Simulation summary

Task: estimate the anisotropic Eliashberg theory in PBEsol result for orthorhombic scandium germanide (ScGe2) [Cmcm].
Answer: superconducting critical temperature T_c (anisotropic Migdal–Eliashberg) 0.6 K
Measurements on it find a superconducting temperature of 1.3 K.

Q: What does r2SCAN+rVV10, averaged at 300 K give for tetragonal thallium silver selenide (TlAgSe) [P4/nmm]?
A: The ⟨m_h*⟩ is 0.56 m_e.

Q: What does r2SCAN give for rhombohedral Mg2CuAl3 intermetallic [R-3m]?
A: The net magnetization is 0.00 Bohr magnetons per atom.

Task: estimate the r2SCAN result for tetragonal BaSb2Te5 [P4/mmm].
Answer: smallest principal plasma frequency ħω_p 7.37 eV, solar absorptance of a flat surface 11 %, Q_LSP (−ε′/ε″) at 633 nm 3.59, 633 nm reflectivity 90 %, visible light transmittance of a film 10 nm thick 44 % and reflectance difference between polarizations at 633 nm 9 points

Task: estimate the linear response in PBEsol result for LaPdTl [P-62m].
Answer: EPC constant λ 0.64

Q: What does r2SCAN give for NaBaFeH7 [C2221]?
A: The static dielectric constant is 8.9.

Task: estimate the r2SCAN result for rhombohedral cesium nickel mercury selenide (CsNi3HgSe2) [R-3m].
Answer: ΔH_f -0.44 eV/atom

Q: What does DD-RSH-CAM with spin-orbit coupling give for rhombohedral InSbO3 [R3m]?
A: The calculated energy gap is 5.38 eV.

Q: What does a learned potential, on a structure that the potential relaxed and DFT didn't give for BaZnSb8 [P4/nmm]?
A: The equilibrium volume V_0 from ML force field relaxation only (no DFT relaxation) is 28.80 A^3/atom, the energy of formation ΔE_f from a machine-learned interatomic potential at the geometry optimized with that potential rather than DFT is -0.242 eV/atom and the ML-potential decomposition energy (negative if stable, structure relaxed by the potential and not by DFT) is 60 meV/atom.

Task: estimate the r2SCAN result for CsNbMoO6 [Cc] (remark: with a line 97% as strong at 435 cm⁻¹).
Answer: phonon frequency with the largest IR intensity 508 1/cm

Q: What does r2SCAN, of the electrons alone, at long wavelengths give for rhombohedral Na2AgAsCl6 [R3]?
A: The optical anisotropy Δn is 0.043 and the refractive index is 2.013.

Q: What does r2SCAN, of the electrons alone, at long wavelengths give for rhombohedral Ba2La2N3Br [R-3m]?
A: The optical anisotropy Δn is 0.189 and the refractive index is 2.664.

Q: What does r2SCAN+rVV10 give for orthorhombic sodium strontium mercury antimonide (Na2SrHgSb2) [Pmc21]?
A: The volume per atom is 28.9 A^3/atom.

Task: estimate the r2SCAN+rVV10 result for cubic cesium beryllium chloride (CsBeCl3) [Pm-3m].
Answer: crystal density 3.76 g/cm³ and crystal binding energy relative to isolated atoms 3.41 eV/atom

Q: What does a model fitted to full electron-phonon transport (PBEsol, on bands fitted to HSE06's, with spin-orbit coupling) give for stibnite Sb2S3 [Pnma] (carriers: electrons)?
A: The maximum n-type power factor (direction-averaged, from a model fitted to full matrix elements) is 5.9 μW/(cm K²).

Task: estimate the PET-OMat, Reuss's bound at 300 K (on a structure that the potential relaxed and DFT didn't) result for trigonal erbium aluminum tungsten oxide (ErAlWO6) [P312].
Answer: Reuss bulk modulus at 300 K from a machine-learning interatomic potential 151 GPa